Computed values

According to DFT (PBE), In₂GaP₃ (P3m1) has an elastic stiffness coefficient c33 of 129.4 GPa and an elastic stiffness coefficient c44 of 31.45 GPa.

According to DFT (PBEsol), tetragonal Sr₂MgMoO₆ (+2.4% uniaxial strain along [100]) has a lattice parameter c of 7.891 Å, a density of 5.277 g/cm3, a nearest-neighbor distance averaged over all atoms of 2.060 Å, a minimum distance from Mo to its nearest neighbors of 1.910 Å, a maximum distance from Mo to its first-shell neighbors of 1.921 Å and a mean ε_trans of -0.549 %. Measurements on unstrained Sr2MgMoO6 (I4/m) find a = 5.571, c = 7.923 Å (298 K, neutron powder diffraction).

According to RPBE, Ti₂CO₂ (I4/mmm) (at 6 GPa) (remark: doubtful) has a density of states within about 0.2 eV of the Fermi energy of 0.099 states/eV per atom.

At the PBE+D3(BJ) level, FeNbAs₂Cl₂ (P6̄m2) (+1% biaxial strain in the (0001) plane) shows a lattice parameter a of 3.118 Å, a lattice parameter c of 12.82 Å, a density of 5.683 g/cm3, a nearest-neighbor distance averaged over all atoms of 2.464 Å, a minimum distance from As to its nearest neighbors of 2.403 Å and a maximum distance from As to its first-shell neighbors of 2.403 Å.

At the PET-OMAD-S (machine-learned potential) level, In₂Ga₂AsSb₃ (R3m) shows a bulk modulus of 46 GPa.

According to DFT (PBEsol), FeNiP (Pm) (+2% biaxial strain in the (010) plane) has a total magnetic moment per atom of 0.39 μ_B/atom.

At the vdW-DF-C09 level, alpha-Si₃N₄ shows a computed smallest direct gap of 4.547 eV. Measurements on Si3N4 (P31c) find an optical gap of 5.6 eV (powder, diffuse reflectance edge).

According to r2SCAN meta-GGA, an ultrathin sheet of Mo₃S₄Se₂ (-1% biaxial strain in its plane) (remark: doubtful) has an electron affinity of 4.40 eV.

According to SevenNet-l3i5 (machine-learned potential), Al₃Mo₂ (Fmmm) (remark: without LO-TO splitting) has a highest-frequency Γ mode without LO–TO splitting of 357 cm-1.

At the DFT (PBE) level, In₄Te₃S (Cmmm) (+0.8% biaxial strain in the (001) plane) shows a cell volume per atom of 32.6 Å3/atom.

At the DFT (PBEsol) level, Sr2AlTaO6 (P4/mmm) (+0.75% biaxial strain in the (110) plane) (remark: doubtful) shows a hole effective mass m_h* harmonically averaged over directions of 1.234 mₑ.

According to DFT (PBEsol), Mg₂SiGeO₆ (Cm) has a conduction-band effective mass of 0.40 mₑ.

According to PET-MAD-S 1.6 (machine-learned potential), TaNbN2 (P-6m2) has a Voigt–Reuss–Hill shear modulus of 184.8 GPa, a Hill Young's modulus E_H of 447.6 GPa, an elastic stiffness coefficient c11 of 497.0 GPa, an elastic stiffness coefficient c12 of 182.9 GPa, an elastic stiffness coefficient c13 of 92.14 GPa and an elastic stiffness coefficient c33 of 595.8 GPa.

According to RPBE, Sc₃AlN₄ (Cmmm) (+1.6% biaxial strain in the (001) plane) has a cell volume per atom of 11.3 Å3/atom.

At the rVV10 level, RuNi (R3̄m) (remark: doubtful: it includes the strain energy of another functional's geometry) shows a formation energy from the elements of 0.20 eV per atom.

At the DFT (PBE) level, Cd₈S₃Te₅ (P3m1) (remark: doubtful: the gap is so narrow that the bands may be crossed or inverted) shows a computed smallest direct gap of 0.131 eV.